DFT results

Formula & Space group & System & Theory & Remark & Result & observed \\
\hline
trigonal Sn$_{3}$TiSSe$_{7}$ & P3m1 & - & DFT (LDA) & - & volume per atom 23 Å³/atom & - \\
monoclinic Mg$_{2}$Be$_{4}$SeTe$_{5}$ & Cm & under 3 GPa & BEEF-vdW & doubtful & hole effective mass m$_{h}$* harmonically averaged over directions 0.395 m0 & - \\
alpha-PbO2-type MgH$_{2}$ & - & - & r2SCAN+D4 & - & volume per atom 10 Å³/atom & MgH2 (P42/mnm): volume = 10.27 Å³/atom (diffraction) \\
orthorhombic Pb$_{4}$ZnSeTe$_{4}$ & Imm2 & - & DFT (r2SCAN) & - & ρ 5.923 g/cm^3; nearest-neighbor distance averaged over all atoms 2.955 Å; length of lattice vector a 4.710 Å; lattice parameter b 4.720 Å; unit-cell parameter c 37.42 Å; average distance from the Pb site to its 4 nearest neighbors 3.092 Å & - \\